ordered InSb0.2As0.8 in I4/mmm was studied in DFT (r2SCAN), where its calculated density equals 6.867 g cm⁻³, its mean nearest-neighbour distance equals 2.825 angstrom, its a-axis length equals 4.083 angstrom, its unit-cell edge length c equals 28.89 angstrom and its ⟨d⟩ from the Sb site to its 6 NNs equals 2.937 angstrom.

Na2MgGeS4 in I-42m was studied in DFT-PBEsol, where its enthalpy of formation equals -0.99 eV atom⁻¹.

Within DFT-PBEsol, Ba2Zn2Pb in C2/c is found to have a bulk modulus of 30 GPa.

La5P4Sb in C2/m (-0.5% biaxial strain in the (001) plane) was studied in DFT-PBEsol, where its cell volume per atom equals 27.8 Å³/atom.

Within PBEsol+DMFT, NiPtSi2 in Pmc21 is found to have a maximum dynamically screened moment of a d shell in the paramagnetic state of 0.014 μB, an instantaneous d-shell moment (maximum over sites) of 0.972 μB and a quasiparticle mass enhancement 1/Z of 1.062.

Cs4RbCuSb2 in R-3m (+1% [1-100] uniaxial strain) was studied in PET-MAD-S 1.6 (machine-learned potential), where its cell volume per atom equals 43.4 Å³/atom.

Mn7Ge in Fm-3m was studied in DFT (r2SCAN), where its enthalpy of formation equals 0.10 eV atom⁻¹.

Within HLE17, NiGaF5 in Immm (remark: doubtful) is found to have an electron band mass of 5.73 m₀.

Within hybrid DFT (HSE06), ordered MgHf0.5Ti0.5N2 in P1 is found to have a cell volume per atom of 10.4 Å³/atom.

Within DFT-PBEsol, NpCl3 in P63/m (+1.5% [0001] uniaxial strain) is found to have an absorption edge at α = 10 μm⁻¹ of 3.199 eV, a reflectivity at 589 nm of 16.20 %, a n(589 nm) of 2.347, an absorption index k at 589 nm of 0.016, a n(193 nm) of 2.713 and an absorption index k at 193 nm of 0.704.

Within PBEsol+DMFT, B2 RhAl in Pm-3m ((001) plane strained biaxially by -1.5%) is found to have a maximum dynamically screened moment of a d shell in the paramagnetic state of 0.051 μB, an instantaneous d-shell moment (maximum over sites) of 1.117 μB and a quasiparticle mass enhancement 1/Z of 1.080.

chalcopyrite CdSnAs2 in I-42d ((110) plane strained biaxially by +0.75%) was studied in DFT-PBEsol, where its a-axis length equals 6.115 angstrom, its unit-cell edge length c equals 12.10 angstrom, its calculated density equals 5.593 g cm⁻³, its mean nearest-neighbour distance equals 2.633 angstrom, its shortest Cd–X distance (X in the first shell) equals 2.640 angstrom and its longest Cd bond length in the first coordination shell equals 2.648 angstrom. Experimentally, unstrained CdSnAs2 (chalcopyrite, I-42d) has a = 6.089, c = 11.925 Å (298 K) and a density of 5.72 g/cm³.

Within SevenNet-l3i5 (machine-learned potential), NiPtAgCuGa4 in Pmm2 (remark: without LO-TO splitting) is found to have an ω_max(Γ) of 209 cm-1.

Within r²SCAN+D3(BJ), SiS2 in P42/nmc is found to have a cell volume per atom of 20.8 Å³/atom. As measured, SiS2 (I-42d) has a volume of 21.34 Å³/atom (diffraction).

Ti8CoPd3 in P4/mmm ((110) plane strained biaxially by +1%) was studied in MACE-MPA-0 (machine-learned potential), where its cell volume per atom equals 15.7 Å³/atom.

Within DFT (LDA), VN4 in P-1 (remark: not the ground state) is found to have a calculated band-gap energy of 0.00 eV.

Within WC, In5GaP2As4 in P4mm (external pressure of 1.5 GPa) is found to have an electronic DOS in a window of about ±0.4 eV centered on the Fermi energy of 0.477 states/eV per atom.

Sb2RuFeO6 in P4/mmm was studied in mBEEF, where its net magnetization equals 0.63 μB/atom.

Sc5Cu4Al in P4/mmm (+4.5% uniaxial strain along [100], other dimensions held) was studied in DFT (r2SCAN), where its electronic DOS in a window of about ±0.2 eV centered on the Fermi energy equals 0.672 states/eV per atom, its strain energy per atom equals 13.64 meV atom⁻¹ and its uniaxial tensile stress (negative in compression) equals 5.289 GPa.

Within MACE-MPA-0 (machine-learned potential), Ta in Pm-3n is found to have a cell volume per atom of 18.7 Å³/atom. Measurements on Ta (P-421m) find a volume of 18.44 Å³/atom (295 K, diffraction).

Within r²SCAN-L, PbS in P63mc (-2% biaxial strain in the (0001) plane) is found to have a harmonic average of the effective mass of holes over crystal directions of 0.409 m₀. When unstrained PbS (Fm-3m) is measured, the hole mass is 0.1 m_e (approximate).

Ti4InSiC2 in P-6m2 was studied in DFT-PBEsol, where its enthalpy of formation equals -0.82 eV atom⁻¹.

ZrB12 in Fm-3m ((111) plane strained biaxially by -1.2%) was studied in DFT (r2SCAN), where its cell volume per atom equals 7.6 Å³/atom. In the lab, unstrained ZrB12 (Fm-3m) shows a volume of 7.82 Å³/atom (293 K, diffraction).

Within hybrid DFT (HSE06), Ca4Sn2S3O5 in Pm ((001) plane strained biaxially by +0.5%) is found to have a calculated band-gap energy of 1.90 eV.

Within SCAN, TaCuAgAl in F-43m (remark: doubtful: it includes the strain energy of another functional's geometry) is found to have an enthalpy of formation of 0.18 eV atom⁻¹.

AgZnBi in C2/m ((010) plane strained biaxially by -1.2%) was studied in r²SCAN+SOC, where its electronic DOS in a window of about ±0.2 eV centered on the Fermi energy equals 0.281 states/eV per atom.

Within PBEsol0, SnCdSe2 in P3m1 is found to have a calculated min. direct gap of 1.187 eV.

TaTcIrAl in F-43m was studied in optB88-vdW, where its calculated band-gap energy equals 0.00 eV.

Within DFT (r2SCAN), Hf2MoTiO8 in C222 is found to have a net magnetization of 0.17 μB/atom.

Sc5Ag4Zn in P4/mmm (-1.5% [110] uniaxial strain) was studied in DFT (LDA), where its calculated band-gap energy equals 0.00 eV.

Within DFT (r2SCAN), Sr5PbTe6 in P-31m is found to have a G_Hill of 20.74 GPa, a Young's modulus (Voigt–Reuss–Hill average) of 52.08 GPa, an elastic constant C11 of 56.43 GPa, an elastic constant C12 of 25.15 GPa and an elastic constant C13 of 21.47 GPa.

Within HSE12s+SOC, IrCuAl2 in Cmme is found to have an electronic DOS in a window of about ±0.2 eV centered on the Fermi energy of 0.052 states/eV per atom.